First-principles data

| compound | space group | case | experimental value | method | remark | result |
|---|---|---|---|---|---|---|
| L12 VRh3 | - | - | - | DFT (LDA) | - | density of states within about 0.2 eV of the Fermi level 0.575 states/eV per atom; mean Fermi velocity 5.011 10⁵ m/s |
| CaRhCoP2 | I-4m2 | +0.75% (100) biaxial strain | - | DFT-r2SCAN | - | density of states within about 0.2 eV of the Fermi level 0.458 states/eV per atom; spin polarisation near the Fermi level 27.88 %; largest spin moment on one atom 0.987 μB |
| γ′-Pt3Al | - | +1.6% (110) biaxial strain | - | vdW-DF3-opt2 | - | density of states within about 0.2 eV of the Fermi level 0.704 states/eV per atom; mean Fermi velocity 3.827 10⁵ m/s; energy relative to the unstrained cell 8.963 meV/atom; mean in-plane stress, positive in tension 6.067 GPa |
| Cu7Si2 | P-3m1 | external pressure of 3 GPa | - | DFT-HSE06 | - | density of states within about 0.2 eV of the Fermi level 0.179 states/eV per atom |
| rocksalt CoO | Fm-3m | +1.6% (110) biaxial strain | unstrained CoO (rock salt, Fm-3m): ordered moment 3.8 μB (for Co) | SOGGA | not the ground state | density of states within about 0.2 eV of the Fermi level 1.838 states/eV per atom; mean Fermi velocity 1.495 10⁵ m/s; spin polarisation near the Fermi level -68.38 %; largest spin moment on one atom 2.373 μB; energy relative to the unstrained cell -2.019 meV/atom; mean in-plane stress, positive in tension -1.209 GPa |
| Y2W | I4/mmm | - | - | DFT-r2SCAN | - | density of states within about 0.2 eV of the Fermi level 1.452 states/eV per atom; mean Fermi velocity 3.412 10⁵ m/s |
| Fe3Sn2 | R-3m | external pressure of 1.5 GPa | Fe3Sn2 (R-3m) at ambient pressure: ordered moment 2.1 μB (single crystal, for Fe, 5 K, saturation magnetization per Fe) | DFT-PBEsol | - | density of states within about 0.2 eV of the Fermi level 0.591 states/eV per atom; spin polarisation near the Fermi level 7.64 %; largest spin moment on one atom 2.046 μB |
| Ni2AuTe6 | P-31m | - | - | HISS+SOC | - | density of states within about 0.2 eV of the Fermi level 0.440 states/eV per atom |
| HgTi2C | R-3m | - | - | DFT-PBEsol | - | density of states within about 0.2 eV of the Fermi level 0.472 states/eV per atom; mean Fermi velocity 3.450 10⁵ m/s |
| TiIr | Pm-3m | at 12 GPa | - | DFT-r2SCAN | - | density of states within about 0.2 eV of the Fermi level 1.638 states/eV per atom |
| Ni2Cu2Al3 | I4mm | -1.2% (001) biaxial strain | - | rev-vdW-DF2 | - | density of states within about 0.2 eV of the Fermi level 0.324 states/eV per atom |
| BaCu2FeS4 | I-42m | - | - | DFT-PBEsol | - | density of states within about 0.2 eV of the Fermi level 0.528 states/eV per atom; spin polarisation near the Fermi level 57.01 %; largest spin moment on one atom 2.995 μB |
| Sc6RuSe2 | P-62m | external pressure of 12 GPa | - | DFT (LDA) | - | density of states within about 0.2 eV of the Fermi level 0.899 states/eV per atom |
| A15 Nb3Si | Pm-3n | ε_[001] = +2.4%, uniaxial | - | sX-LDA | - | density of states within about 0.2 eV of the Fermi level 0.943 states/eV per atom |
| Be4OsGe | F-43m | - | - | DFT-HSE06 | - | density of states within about 0.2 eV of the Fermi level 0.120 states/eV per atom |
| Au3Bi | I4/mmm | - | - | DFT-r2SCAN | - | density of states within about 0.2 eV of the Fermi level 0.383 states/eV per atom; mean Fermi velocity 7.681 10⁵ m/s |
| Pt2CoNiAl4 | P4mm | - | - | DFT-r2SCAN | - | density of states within about 0.2 eV of the Fermi level 0.469 states/eV per atom |
| Mg3Ni2PdGa3 | P-6 | - | - | DFT (LDA) | - | density of states within about 0.2 eV of the Fermi level 0.434 states/eV per atom |
| Nb2VN3 | R32 | ε_[1-100] = +0.8%, uniaxial | - | WC | - | density of states within about 0.2 eV of the Fermi level 0.150 states/eV per atom |
| Hf3ZrC3N | Amm2 | - | - | BEEF-vdW | - | density of states within about 0.2 eV of the Fermi level 0.177 states/eV per atom |
| TiW2Al5 | P4/mmm | - | - | DFT-r2SCAN | - | density of states within about 0.2 eV of the Fermi level 0.537 states/eV per atom |
| CdSnZn2Te4 | C2/m | - | - | DFT-r2SCAN | - | density of states within about 0.2 eV of the Fermi level 0.143 states/eV per atom |
| Os3Ge | P63/mmc | - | - | DFT-r2SCAN | - | density of states within about 0.2 eV of the Fermi level 1.062 states/eV per atom |
| ordered TaGa0.75Al0.25 | Pmm2 | ε_[001] = +0.5%, uniaxial | - | DFT (LDA) | - | density of states within about 0.2 eV of the Fermi level 0.243 states/eV per atom |